How well do first-principles methods describe RbGd2CuSe4 (Cmcm)?

### Volume
| source | value | notes |
|---|---|---|
| DFT-PBE | 27.43 Å³/atom | calculated |
| PBE+U | 27.51 Å³/atom | calculated |
| r2SCAN+rVV10 | 26.44 Å³/atom | calculated |
| DFT-r2SCAN | 26.94 Å³/atom | calculated |
| expt. | 26.63 Å³/atom | diffraction |